DFT results

* cubic AlInO2Sr6 (Fm-3m, no. 225): HSEsol calculated band gap 0.00 eV
* 6H-PbI2 (P3m1), sheet, 2 layers: GLLB-SC calculated band gap 4.10 eV [experiment: PbI2 (R-3m): band gap 2.8 eV (film, 2 layers, scanning tunnelling spectroscopy)]
* rhombohedral Ni3Pt(10-10) surface (R-3m, no. 166), 5.3 Å film: HSE06 calculated band gap 0.00 eV
* OsAl2 (I4/mmm): HSE12 calculated band gap 1.26 eV
* orthorhombic Mg2O3Sr(100) surface (Immm, no. 71), 8.3 Å film: HISS+SOC calculated band gap 3.77 eV
* diamond (carbon), (111)-oriented surface, 4.1 Å film, hydrogen-capped: r2SCAN calculated band gap 3.48 eV [experiment: bulk C (diamond, Fd-3m): band gap 5.47 eV]
* tetragonal La2Pd2Sn(100) surface (P4/mbm, no. 127), 3.9 Å film: r²SCAN+SOC calculated band gap 0.00 eV
* tetragonal Nb2Si2W(100) surface (P4/mbm, no. 127), 9.8 Å film: rVV10 calculated band gap 0.00 eV
* YAsTe (Pnma): LDA calculated band gap 0.00 eV
* monoclinic MgO6Sn4Zn (Cm, no. 8), sheet, 1 layer: HISS calculated band gap 3.55 eV
* hexagonal In3ScZr3(0001) surface (P63/m, no. 176), 9.8 Å film: r²SCAN+rVV10 calculated band gap 0.00 eV
* tetragonal CoHfScZn(110) surface (P4mm, no. 99), 9.0 Å film: r²SCAN+rVV10 calculated band gap 0.00 eV
* monoclinic Ge2Si5(001) surface (C2/m, no. 12), 17.6 Å film, hydrogen-capped: HISS calculated band gap 1.62 eV
* Mg2GaAlIn2O8 (Cm): RS-DDH calculated band gap 4.31 eV
* monoclinic Au2La3Si4(001) surface (C2/m, no. 12), 8.3 Å film: HSE06 calculated band gap 0.00 eV
* Ni5Ge (Cmmm), (100) surface, 7.1 Å film: HSE06 calculated band gap 0.00 eV
* Co2Fe (I4/mcm): HSE06 calculated band gap 0.00 eV
* tetragonal As2BaFeMn (I-4m2, no. 119): PBEsol+DMFT calculated band gap 0.00 eV
* cubic FeSSe(001) surface (P213, no. 198), 13.8 Å film: r2SCAN calculated band gap 0.85 eV
* Ti2TaSn (P4/mmm), (110) surface, 7.2 Å film: mBEEF calculated band gap 0.00 eV
* monoclinic As3In5P2 (C2, no. 5): PBEsol calculated band gap 0.00 eV [experiment: As3In5P2 (alloy, F-43m): band gap 0.79 eV (film, 77 K, photoluminescence)]
* orthorhombic cesium bromodiiodide(001) surface (Pnma, no. 62), 9.7 Å film: PBEsol calculated band gap 2.02 eV
* Pb4SnTe5 (Immm): PBEsol calculated band gap 0.40 eV [experiment: Pb0.8Sn0.2Te (alloy, Fm-3m): band gap 0.21 eV (300 K, p-type, near-surface region, from extrapolation of capacitance curve, electrolyte capacitance-voltage)]
* Sr4Zn (I4/m): r2SCAN calculated band gap 0.00 eV
* LaIrSb (P-62m), (10-10) surface, 12.9 Å film: r2SCAN calculated band gap 0.00 eV
* monoclinic O4RuY (P21/c, no. 14): HSE06 calculated band gap 0.00 eV
* monoclinic AgAuCuIn3 (C2/m, no. 12): HSE06 calculated band gap 0.00 eV
* orthorhombic CsSe3V(110) surface (C2221, no. 20), 12.9 Å film: HSE06 calculated band gap 0.00 eV
* MgHfAs2 (R3m), (11-20) surface, 5.7 Å film: HSE06 calculated band gap 0.35 eV
* Sr7CaNi2S12 (R32): HSE06 calculated band gap 1.14 eV
* IrPt (P4/nmm), (100) surface, 5.5 Å film: HSE06 calculated band gap 0.00 eV
* orthorhombic AgBiIn(001) surface (Immm, no. 71), 17.6 Å film: HSE06 calculated band gap 0.00 eV